Computed values

[GFN1-xTB (tight binding)] WGe5C6 (space group C222) (remark: without LO-TO splitting): highest-frequency Γ mode without LO–TO splitting = 689 cm⁻¹
[DFT-PBEsol] FeCo3Pd2 (space group P2/m), on the lattice of FeCo3Ni2 (remark: without LO-TO splitting): highest-frequency Γ mode without LO–TO splitting = 369 cm⁻¹
[DFT (r2SCAN)] tetragonal VTa5 (space group P4/mmm), -1.5% [110] uniaxial strain (remark: without LO-TO splitting): highest-frequency Γ mode without LO–TO splitting = 214 cm⁻¹
[DFT (r2SCAN)] Al5P3As2 (space group R3m) (remark: without LO-TO splitting): highest-frequency Γ mode without LO–TO splitting = 464 cm⁻¹
[DFT (r2SCAN)] tetragonal PdMoNb (space group P4/nmm), (001) in-plane biaxial strain of +1% (remark: without LO-TO splitting): highest-frequency Γ mode without LO–TO splitting = 261 cm⁻¹
[DFT (r2SCAN)] hexagonal CuPdLa2Ge2 (space group P-6m2), pressurized to 1.5 GPa (remark: without LO-TO splitting): highest-frequency Γ mode without LO–TO splitting = 233 cm⁻¹
[DFT-PBEsol] hexagonal NiTaAs (space group P6_3/mmc) (remark: without LO-TO splitting): highest-frequency Γ mode without LO–TO splitting = 363 cm⁻¹
[HISS] tetragonal AlCo2La2Si (space group P4mm) (remark: without LO-TO splitting): highest-frequency Γ mode without LO–TO splitting = 380 cm⁻¹
[hybrid DFT (HSE06)] KInMo2O8 (space group P-3m1) (remark: without LO-TO splitting): highest-frequency Γ mode without LO–TO splitting = 1011 cm⁻¹
[DFT (r2SCAN)] monoclinic InRbCs2I4 (space group P2/m) (remark: without LO-TO splitting): highest-frequency Γ mode without LO–TO splitting = 80 cm⁻¹
[DFT (r2SCAN)] cubic CdPt3 (space group Pm-3m) (remark: without LO-TO splitting): highest-frequency Γ mode without LO–TO splitting = 187 cm⁻¹
[DFT-PBEsol] tetragonal NbRb2SeCl5 (space group I4mm), pressurized to 4 GPa (remark: without LO-TO splitting): highest-frequency Γ mode without LO–TO splitting = 356 cm⁻¹
[DFT-PBEsol] rhombohedral Pb4GeS4Se (space group R3m), in the Pb4SnS4Se lattice (remark: without LO-TO splitting): highest-frequency Γ mode without LO–TO splitting = 227 cm⁻¹
[DFT (r2SCAN)] cubic MgS2 (space group Pa-3), (001) in-plane biaxial strain of -1% (remark: without LO-TO splitting): highest-frequency Γ mode without LO–TO splitting = 504 cm⁻¹
[PET-OMAD-S (machine-learned potential)] infinite-layer SrCuO2 (space group P4/mmm), +1.6% biaxial strain in the (001) plane, other dimensions held (remark: without LO-TO splitting): highest-frequency Γ mode without LO–TO splitting = 449 cm⁻¹; vs measured: unstrained SrCuO2 (Cmcm): highest zone-centre phonon 580 cm⁻¹ (single crystal, polarized far-infrared reflectivity fit)
[bond-order (force field)] zincblende gallium(III) arsenide (space group F-43m), under +6.75% shear between [001] and [110] (remark: without LO-TO splitting): highest-frequency Γ mode without LO–TO splitting = 307 cm⁻¹; vs measured: unstrained GaAs (F-43m): highest zone-centre phonon 269 cm⁻¹ (far-infrared ellipsometry)